GeSSe3Sn, freestanding sheet
functional: HSE03
remark: doubtful: it includes the strain energy of another functional's geometry
alloy formation energy referenced to the corresponding SnGeSe4 and SnGeS4 sheets: 1.243 meV per atom

AsBiGa2 (11-20) (R3m, no. 160), 6.3 Å thick layer
functional: revPBE
remark: doubtful: it includes the strain energy of another functional's geometry
surface energy: 0.25 J m⁻²

GeHfO8Si2 (P2_1, no. 4)
functional: PW91
remark: doubtful: it includes the strain energy of another functional's geometry
ΔH_f: -2.69 eV/atom

Al4SnO8 (C2/m), neutral Al vacancy (4-fold site), 39-atom cell, from the pure elements
functional: SevenNet-l3i5 (machine-learned potential)
defect formation energy: 11.76 eV

γ-brass Ag5Zn8, magnesium at the zinc position (12-fold site), 1/16 substitution
functional: DFT-LDA
remark: doubtful: the k-mesh, or the interpolation on it, may be too coarse
near-Fermi-level density of states (DOS, window half-width ≈ 0.4 eV): 0.196 states/eV per atom

Ca2Ge (Fm-3m), neutral Ca interstitial, 48-atom cell, Ge-rich
functional: r2SCAN meta-GGA
defect formation energy: 1.98 eV

Mg4Se3Te5Zn4 (Pm, no. 6)
functional: DFT (PBEsol)
hole effective mass (harmonic mean over directions): 0.355 m_e

As3GaIn2 (100) (I-4m2, no. 119), 8.4 Å thick layer
functional: PBE+D3(BJ)
remark: doubtful: it includes the strain energy of another functional's geometry
surface energy: 0.68 J m⁻²

In2PSb (R3m), (11-20) surface, 8.9 Å film
functional: revPBE+D3(BJ)
electron affinity (EA): 3.85 eV

Al2Ga3Sb5 (100) (Imm2, no. 44), 6.5 Å thick layer
functional: HSE06 hybrid DFT
electron affinity (EA): 4.53 eV

brucite H2MgO2 (P-3m1, no. 164), freestanding sheet, 1-layer slab
functional: PBE0@PBE
electron affinity (EA): 0.64 eV

Mg2O6SiTi (R3, no. 146)
functional: rigid-ion Morse (force field)
atomic volume: 9.6 Å³/atom

NiCO3 (R-3c)
functional: DFT-LDA
highest spin moment of any atom: 1.492 μ_B
observed: ordered moment = 1.9 μB (for Ni, at 4.5 K, by neutron diffraction, on a powder)

AlAsGaSb (11-20) (R3m, no. 160), 4.2 Å thick layer
functional: PET-OMAD-S (machine-learned potential)
surface energy: 0.50 J m⁻²

α-OSn (P4/nmm, no. 129), freestanding sheet, 2-layer-thick film
functional: DFT-LDA
VBM depth below vacuum: 4.55 eV
observed: OSn (P4/nmm): ionisation energy = 4.65 eV (film, p-type, measured in air, photoelectron spectroscopy in air)

Al2LaO6Sc (100) (Imm2, no. 44), 8.0 Å thick layer
functional: DFT (PBE)
VBM depth below vacuum: 6.23 eV

Al2NiZn (P2_1/m, no. 11)
functional: MACE-MPA-0 (machine-learned potential)
ΔH_f: -0.25 eV/atom

Be2MgPb2S5 (100) (C2/m, no. 12), 12.9 Å thick layer
functional: HSE06@PBE
VBM depth below vacuum: 5.84 eV

LaRbS2 (R-3m, no. 166)
functional: TPSS
calculated minimum direct band gap: 2.943 eV

AlCo (10-10) (R-3m, no. 166), 4.6 Å thick layer
functional: DFT (PBE)
near-Fermi-level density of states (DOS, window half-width ≈ 0.2 eV): 0.717 states/eV per atom
near-E_F spin polarization: -22.85 %
highest spin moment of any atom: 1.438 μ_B

HgS2Zn (10-10) (P6_3mc, no. 186), 10.2 Å thick layer
functional: HSE06 hybrid DFT
VBM depth below vacuum: 6.04 eV

Al2CO (Ima2), (100) surface, 7.9 Å film
functional: PBEsol+D3(BJ)
VBM depth below vacuum: 4.85 eV

CNZr2 (110) (P4/mmm, no. 123), 4.6 Å thick layer
functional: r2SCAN meta-GGA
near-Fermi-level density of states (DOS, window half-width ≈ 0.2 eV): 0.338 states/eV per atom

R8 Ge (R-3)
functional: DFT (PBE)
near-Fermi-level density of states (DOS, window half-width ≈ 0.2 eV): 0.127 states/eV per atom

BeCl2 (C2/c), S substituting for Cl, 1 in 20
functional: rev-vdW-DF2
remark: doubtful: it relaxed to a cell whose proportions differ from the given one's by over 8%
substitution energy E_sub: 2.66 eV

cotunnite-type CaH2 (Pnma)
functional: DFT (PBE)
calculated band-gap energy: 2.98 eV

LiAgSe (P21)
functional: DFT (PBEsol)
cell length a: 4.114 Å
b-axis length: 7.873 Å
cell parameter along the c axis: 6.760 Å
mass per unit volume: 5.881 g/cm3
avg. NN distance r_NN: 2.636 Å
conventional unit cell angle β: 91.55 °

Cl5INa6 (Cmmm, no. 65), neutral sodium vacancy (site 1 of 4), calculated in a cell of 24 atoms
functional: DFT (PBE)
cell spin magnetic moment: 1 μ_B
highest spin moment of any atom: 0.210 μ_B

C2SiTi (P6_3mc, no. 186), tantalum at the titanium position, 1/8 substitution
functional: DFT (PBEsol)
cell length a: 3.173 Å
cell parameter along the c axis: 10.68 Å
⟨d⟩ from the doped site to its 4 NNs: 2.030 Å
change in cell volume per atom: 0.590 %

CO4Si (110) (C222_1, no. 20), 4.4 Å thick layer
functional: SevenNet-0+D3(BJ) (machine-learned potential)
surface energy: 0.62 J m⁻²

pyrite CuS2 (001), 5.8 Å thick layer
functional: DFT (PBE)
work function φ: 5.30 eV

TiTaAl4 (Amm2), (010) surface, 7.7 Å film
functional: DFT (PBE)
work function φ: 4.35 eV